Calculated properties

Compound  Symmetry  Case  Theory  Calculated smallest direct gap [eV]  experimental value
Cu2SiSe3  Imm2  on the lattice of Cu2SiS3  HSE06 hybrid DFT  0.821  -
ZnGa$_2$ZrN$_4$  I-4, no. 82  -  PBEsol+U  2.829  -
orthorhombic LaScO$_3$  -  under uniaxial strain of +2.4% in the [010] direction  HSE06 hybrid DFT  5.853  unstrained LaScO3 (Pnma): band gap = 6.0 eV (onset of optical conductivity)
Ca$_4$N$_2$ClI  R-3m, no. 166  -  r²SCANh+SOC  3.468  -
In$_3$Al$_2$PAs$_4$  R3m, no. 160  -  DD-r²SCANH  1.395  -
Cu$_2$B$_2$S$_3$Se  C2, no. 5  biaxial ε$_∥$ = -2%, (001) plane  DFT (PBEsol)  1.386  -
Mg$_2$AlNbO$_6$  Fm-3m, no. 225  -  N12-SX  3.435  -
BaMg$_2$P$_2$O$_8$  R-3, no. 148  -  DFT-LDA  5.464  -